Computed values

With revTPSS, we obtain for monoclinic cadmium metasilicate (P2_1/c, monoclinic) a V/N of 12.9 Å³/atom. In experiments on it, the volume is 12.62 Å³/atom (293 K, diffraction).

With HSE06, we obtain for beta-GeS2 (P21/c) a V/N of 30.4 Å³/atom. As measured, it has a volume of 25.78 Å³/atom (diffraction).

Calculations on monoclinic yttrium trichloride (C2/m, monoclinic) with BEEF-vdW yield a V/N of 32.7 Å³/atom. As measured, YCl3 (C2/m) has a volume of 31.05 Å³/atom (diffraction).

With LDA, we obtain for cubic cobalt diselenide (Pa-3, cubic) a V/N of 15.3 Å³/atom. When CoSe2 (Pa-3) is measured, the volume is 16.76 Å³/atom (diffraction).

With HSEsol, we obtain for spinel sodium wolframate a V/N of 13.3 Å³/atom. In experiments on it, the volume is 13.59 Å³/atom (298 K, diffraction).

Calculations on rhombohedral LuFe2O4 (R-3m, rhombohedral) with HSEsol yield a V/N of 11.8 Å³/atom. When it is measured, the volume is 12.34 Å³/atom (diffraction).

With optB86b-vdW, we obtain for C14 GdRu2 a V/N of 17.7 Å³/atom.

Calculations on C14 HfMn2 (P63/mmc) with BLYP yield a V/N of 14.7 Å³/atom. When it is measured, the volume is 14.79 Å³/atom (diffraction).

With revTPSS, we obtain for rhombohedral trinickel tellurate (R3, rhombohedral) a V/N of 10.4 Å³/atom. Measurements on it find a volume of 10.37 Å³/atom (292 K, diffraction).

With BEEF-vdW, we obtain for rhombohedral B4C (R-3m) a V/N of 7.4 Å³/atom.

Calculations on orthorhombic CaBi2 (Cmcm, orthorhombic) with PBE+D3 yield a V/N of 29.8 Å³/atom. Experimentally, it has a volume of 30.82 Å³/atom (diffraction).

Calculations on β-alumina (NaAl11O17) with HSE06 yield a V/N of 10.5 Å³/atom. When it is measured, the volume is 10.53 Å³/atom (diffraction).